First-principles data

formula, symmetry, case, observed, functional, remark, magnetic moment per atom [μ_B/atom]
MnSbTe3, C2/m, -, -, hybrid DFT (HSE06), -, 0.00
VNbAs2Cl2, P2/m, "+3% biaxial strain in the (010) plane, other dimensions held", -, DFT (PBEsol), -, 0.00
Co9Ag, Amm2, on the lattice of Co9Cu, -, DFT (PBE), -, 1.45
CuAsF4, Cmmm, at 12 GPa, -, PBE+D4, -, 0.04
CoPd3Fe2, Amm2, -, -, WC, -, 1.42
CoSbO4, I-4m2, "+1.6% biaxial strain in the (100) plane, other dimensions held", -, DFT (PBEsol), doubtful, 0.17
WVS2Se2, P3m1, -, -, optB88-vdW, -, 0.13
Mn2AuZn, P4/mmm, -, -, WC, not the ground state, 1.92
CrTiHfN3, I4mm, +2.25% shear strain between [110] and [001], -, DFT (PBEsol), -, 0.35
YNiF6, P42/mcm, -, -, PBE+U, -, 0.38
CrNbSe4, -, "freestanding sheet, +1.2% biaxial strain in its plane", -, DFT (PBEsol), -, 0.40
AuCo2Sn, P-6m2, spins ferromagnetic, -, LAK, -, 0.73
Fe3Mn, R-3m, -, -, DFT-LDA, -, 1.61
FeCo2Ni4Au, Pmm2, -, -, DFT (PBEsol), -, 1.02
NiCo5Pd2, P3m1, -3% biaxial strain in the (0001) plane, -, DFT (PBE), -, 1.14
RbCrW2O8, P-3m1, -, -, PBE+U, -, 0.25
CoCu, P3m1, +1% biaxial strain in the (0001) plane, -, DFT (PBE), -, 0.81
Lu2FeAl3, R-3m, -, -, DFT-LDA, -, 0.28
L10 NiFe, P4/mmm, -0.5% biaxial strain in the (001) plane, "unstrained NiFe (alloy, Fm-3m): saturation moment per atom = 1.64 μB (magnetic induction)", DFT (PBE), -, 1.63
FeCoO2, P3m1, -, -, optB86b-vdW, -, 1.68
K3Mn2F9, P1, -, -, DFT (r2SCAN), -, 0.57
CaMnAsBi, I4/mmm, +4.5% biaxial strain in the (001) plane, -, DFT (PBE), -, 0.00
LuNiFeO4, R3m, "-3% biaxial strain in the (0001) plane, other dimensions held", -, DFT (PBE), -, 0.68
MnPdNi6, P4/mmm, -, -, DFT (r2SCAN), -, 1.04